First-principles data

With HSE06, we obtain for Mg2Zn2S3Te (P3m1) (remark: without LO-TO splitting) a highest-frequency Γ mode without LO–TO splitting of 400 cm^-1. Calculations on AgAuTi4 (P4/mmm) with MACE-MPA-0 (machine-learned potential) (remark: without LO-TO splitting) yield a highest-frequency Γ mode without LO–TO splitting of 285 cm^-1. With MACE-MPA-0 (machine-learned potential), we obtain for NaInI4 (I-4) (remark: without LO-TO splitting) a highest-frequency Γ mode without LO–TO splitting of 170 cm^-1. Calculations on BCo (Cmcm) with r²SCAN (remark: without LO-TO splitting) yield a highest-frequency Γ mode without LO–TO splitting of 711 cm^-1. With AM05, we obtain for normal spinel O4SnZn2 (remark: without LO-TO splitting) a highest-frequency Γ mode without LO–TO splitting of 671 cm^-1. Measurements on it find a highest zone-centre phonon of 667 cm⁻¹ (inverse spinel, ceramic, 300 K, Raman spectroscopy). With optPBE-vdW, we obtain for O4PtRu (Cmmm) (under 4 GPa) (remark: without LO-TO splitting) a highest-frequency Γ mode without LO–TO splitting of 714 cm^-1. Calculations on Lu2SeSn (R-3m) with PBEsol (remark: without LO-TO splitting) yield a highest-frequency Γ mode without LO–TO splitting of 174 cm^-1. With PBEsol, we obtain for Ni6TaV (Cmmm) (remark: without LO-TO splitting) a highest-frequency Γ mode without LO–TO splitting of 286 cm^-1. With PBEsol, we obtain for BaCuSn3 (I4mm) (biaxial ε∥ = +1%, (100) plane) (remark: without LO-TO splitting) a highest-frequency Γ mode without LO–TO splitting of 172 cm^-1. Calculations on Na2CuPS4 (I-4) with PBEsol (remark: without LO-TO splitting) yield a highest-frequency Γ mode without LO–TO splitting of 508 cm^-1. Calculations on CdMoN2 (P63mc) (lattice fixed to that of ZnMoN2) with PET-OMat-S (machine-learned potential) (remark: without LO-TO splitting) yield a highest-frequency Γ mode without LO–TO splitting of 951 cm^-1. Calculations on HgPb3SeTe3 (Amm2) with PBEsol (remark: without LO-TO splitting) yield a highest-frequency Γ mode without LO–TO splitting of 142 cm^-1. Calculations on Sn6S5Se (P-3m1) with MACE-MPA-0 (machine-learned potential) (remark: without LO-TO splitting) yield a highest-frequency Γ mode without LO–TO splitting of 232 cm^-1. Calculations on Ca2O4V (I4/mmm) with r²SCAN (remark: without LO-TO splitting) yield a highest-frequency Γ mode without LO–TO splitting of 661 cm^-1. Calculations on Hf2PdW (P4/mmm) (uniaxial strain ∥ [110]: +3%) with PET-OMat-S (machine-learned potential) (remark: without LO-TO splitting) yield a highest-frequency Γ mode without LO–TO splitting of 170 cm^-1. With r²SCAN, we obtain for CaInRh2Si (I4mm) (under 5 GPa) (remark: without LO-TO splitting) a highest-frequency Γ mode without LO–TO splitting of 393 cm^-1. Calculations on O6Sr5Zn (C2/m) with r2SCAN+D3(BJ)-ATM (remark: without LO-TO splitting) yield a highest-frequency Γ mode without LO–TO splitting of 463 cm^-1. Calculations on TaAgPtNi (I-4m2) with PBEsol (remark: without LO-TO splitting) yield a highest-frequency Γ mode without LO–TO splitting of 218 cm^-1. With SevenNet-l3i5+D3(BJ) (machine-learned potential), we obtain for BrClLuO2Sc (Pmm2) (remark: without LO-TO splitting) a highest-frequency Γ mode without LO–TO splitting of 556 cm^-1. Calculations on Co3Fe2Ni (C2/m) with PBEsol (remark: without LO-TO splitting) yield a highest-frequency Γ mode without LO–TO splitting of 294 cm^-1. Calculations on NaRa2O6Cl (Fm-3m) with PBEsol (remark: without LO-TO splitting) yield a highest-frequency Γ mode without LO–TO splitting of 619 cm^-1. Calculations on AlGaI8Li2 (C2) (uniaxial strain ∥ [001]: -0.75%) with PBEsol (remark: without LO-TO splitting) yield a highest-frequency Γ mode without LO–TO splitting of 338 cm^-1. With r²SCAN, we obtain for MgRhZr2 (P4mm) (under 1.5 GPa) (remark: without LO-TO splitting) a highest-frequency Γ mode without LO–TO splitting of 291 cm^-1. Calculations on Ca3N6W2 (I4/mmm) with SevenNet-l3i5 (machine-learned potential) (remark: without LO-TO splitting) yield a highest-frequency Γ mode without LO–TO splitting of 876 cm^-1.